Calculated properties

Formula & Space group & Case & Theory & Remark & Result & experimental value \\
\hline
cubic BTO & - & uniaxial [111] strain of +1.5% & rigid-ion Morse (force field) & - & strain energy 2.729 meV per atom; applied uniaxial stress (σ > 0 for tension) 4.529 GPa & - \\
BaSrHf2O6 & P4/mmm & - & HSE06@PBE & - & calculated electronic band gap 5.4 eV & - \\
Cs$_{2}$CuF$_{6}$ & #225 & uniaxial [111] strain of -2% & DFT-PBE & - & lattice parameter a 9.101 Å; density 3.908 g/cc; average nearest-neighbour interatomic distance 2.170 Å; d$_{min}$(Cs–first shell) 3.210 Å; longest center-to-vertex distance in the Cs coordination polyhedron 3.269 Å; average transverse strain 0.673 % & unstrained Cs2CuF6 (Fm-3m): a = 8.873 Å (diffraction) \\
Cd3SeTe2 & P3m1 & at 4.5 GPa & DFT (LDA) & - & calculated direct band gap 0.281 eV & - \\
PZT 50/50 & #99 & - & PBEsol0 & - & calculated electronic band gap 3.6 eV & - \\
HfTiNb$_{2}$N$_{4}$ & #25 & - & SCAN & doubtful: it includes the strain energy of another functional's geometry & formation energy per atom -1.5 eV per atom & - \\
TaNbO$_{5}$ & #6 & uniaxial [001] strain of -1% & DFT-PBEsol & - & volume per atom 14 Å³ per atom & - \\
wurtzite InAs & P63mc & - & DFT-PBEsol & - & density 5.579 g/cc; average nearest-neighbour interatomic distance 2.635 Å; lattice parameter a 4.297 Å; unit-cell edge length c 7.062 Å; average nearest-neighbor distance at the 4-coordinate As site 2.637 Å & a = 4.274 Å (wurtzite); InAs (cubic, F-43m): density = 5.667 g/cm³ (300 K) \\